Calculated properties

brunogeierite (GeFe2O4), (110) in-plane biaxial strain of +1.2% by r2SCAN => electronic DOS in a window of about ±0.4 eV centered on the Fermi energy 0.344 states/eV per atom, near-E_F spin polarization -98.14 %, largest local magnetic moment (spin contribution) 3.642 μ_B; vs measured: GeFe2O4 (Fd-3m): ordered moment 3 μB (for Fe, give or take 0.1, in a non-coplanar order with six propagation vectors, by neutron diffraction, on a single crystal)
antifluorite Mg2Ge [Fm-3m] by r2SCAN => unit-cell parameter a 6.354 Å, mass density 3.140 g cm⁻³, average nearest-neighbor distance ⟨d_NN⟩ 2.751 Å, shortest Mg–neighbor distance in the first coordination shell 2.751 Å, longest Mg bond length in the first coordination shell 2.751 Å; vs measured: a = 6.38 Å (antifluorite, 298 K), density 3.09 g/cm³ (298 K)
cubic ZnSe, (001) in-plane biaxial strain of -3% by LDA => average volume per atom 21.3 Å³/atom; vs measured: unstrained ZnSe (F-43m): volume 22.76 Å³/atom (diffraction)
VReTe4 [P-6m2], 0.5 GPa by rVV10 => theoretical energy gap 0.00 eV
ThCu2Pb2 [P4/nmm] by optB88-vdW => electronic DOS in a window of about ±0.2 eV centered on the Fermi energy 0.339 states/eV per atom
Li3WBr6 [Fm-3m] by PET-MAD-S 1.6 (machine-learned potential) => formation energy -0.93 eV atom⁻¹
InGaO3 [C2/m] by PBEsol => formation energy -1.69 eV atom⁻¹
NbRh [P4/mmm] by PBE => average volume per atom 15.9 Å³/atom; vs measured: volume 15.38 Å³/atom (diffraction)
Sc2InGaS6 [Cm], (001) in-plane biaxial strain of +2% by HSE06 => theoretical direct band gap 2.745 eV
trigonal Se [P3221] by LDA => E − E(P3121) 0.00 meV/atom
PbTiO2S [P4mm], at 20 GPa by PW91 => theoretical energy gap 0.00 eV
L12 PdCu3, (001) in-plane biaxial strain of -1% by PET-OMat-S (machine-learned potential) (remark: without LO-TO splitting) => maximum zone-center phonon frequency (no LO-TO splitting) 238 cm-1
Ta2WMoSi8 [Cmm2], -3% biaxial strain in the (100) plane, other dimensions held by revPBE => electronic DOS in a window of about ±0.4 eV centered on the Fermi energy 0.221 states/eV per atom
GeSiS2Se2 [P1], P1 site ordering, fraction of unlike pairs = 58% by PET-OMAD-S (machine-learned potential) => polycrystalline transverse sound velocity 1.991 km/s, Debye temperature from elastic constants 226.2 K
Fe6Co5Pd [Pmmm] by SevenNet-l3i5 (machine-learned potential) => bulk modulus B_0 204 GPa
RbSr2AsI2 [P-6m2] by PBE => theoretical energy gap 0.90 eV